CoGeMn in I4mm, tetragonal; r²SCAN (remark: doubtful: it relaxed to a cell whose proportions differ from the given one's by over 8%); mean atomic volume 13 Å^3/atom
BGeSi₂ in C2/m, monoclinic; BLYP (remark: doubtful: a label or description may not fit the structure that was computed); mean atomic volume 20 Å^3/atom
Ag₂Mo₂O₇ in P-1, triclinic, -2% biaxial strain in the (100) plane; PET-MAD-S 1.6 (machine-learned potential); mean atomic volume 13 Å^3/atom [measured: unstrained Ag2Mo2O7 (P-1): volume 13.36 Å³/atom (diffraction)]
Ga₃Ge₂NiSc₃ in P-62m, hexagonal; HSE; mean atomic volume 17 Å^3/atom
Cu₂InY₂ in P4/mbm, tetragonal, +2.4% uniaxial strain along [110]; PET-MAD-S 1.6 (machine-learned potential); mean atomic volume 21 Å^3/atom
GeLuRu₂Si in I4mm, tetragonal; GGA-PBEsol; mean atomic volume 16 Å^3/atom
Ba₄BrGeITe in Imma, orthorhombic, Imma order with 100% unlike pairs; r²SCAN; mean atomic volume 43 Å^3/atom
Co4MnVS8 in R3m; PET-OMat-S (machine-learned potential); mean atomic volume 15 Å^3/atom
AgTaO3 in Pm-3m; HSE; mean atomic volume 12 Å^3/atom [measured: AgTaO3 (R3c): volume 12.10 Å³/atom (diffraction)]
C₃₂H₃₄N₂O₂S₂ in P-1, triclinic, at 1.5 GPa; HSE06+D3(BJ) (remark: doubtful: the cell isn't fully relaxed); mean atomic volume 8 Å^3/atom [measured: C32H34N2O2S2 (P-1) at ambient pressure: volume 9.44 Å³/atom (173 K, diffraction)]
Al₇Nb₂Ni₂Ta in Cm, monoclinic, +1.5% uniaxial strain along [010]; BEEF-vdW; mean atomic volume 15 Å^3/atom
Co₅Fe₂Ni in I4/mmm, tetragonal, -1% uniaxial strain along [001]; GGA-PBEsol; mean atomic volume 11 Å^3/atom